Computed values

PBEsol gives zincblende NiO in F-43m, no. 216 a magnetic moment of 0.9 μB per atom.
PET-OMat-S (machine-learned potential) gives NiCuAl2 in Imm2, no. 44 (remark: without LO-TO splitting) a highest zone-center phonon of 379 cm⁻¹.
PBE gives CoAg3 in Pmmm (remark: doubtful: it includes the strain energy of another functional's geometry) a formation energy of 0.3 eV per atom.
PET-OMat-S (machine-learned potential) gives In3GaTe2Se2 in F222, no. 22 (at 1.5 GPa) a volume of 29 Å³ per atom.
revTPSS gives HfSiC2 in P3m1 (remark: doubtful) an electron effective mass of 0.63 electron masses.
PBE+D3(BJ) predicts that MgTe in P63/mmc, no. 194 (at 6 GPa) has a calculated smallest direct gap of 0.697 eV. Experiment gives MgTe (F-43m) at ambient pressure a band gap of 3.5 eV (quoted in the Experimental column of Table 1).
PBE gives CuP2 in P21/c (+1.5% shear strain between [010] and [001]) a calculated smallest direct gap of 0.864 eV.
PBE predicts that Ni2SO in P4/mmm, no. 123 (remark: doubtful: it includes the strain energy of another functional's geometry) has a formation energy of -0.2 eV per atom.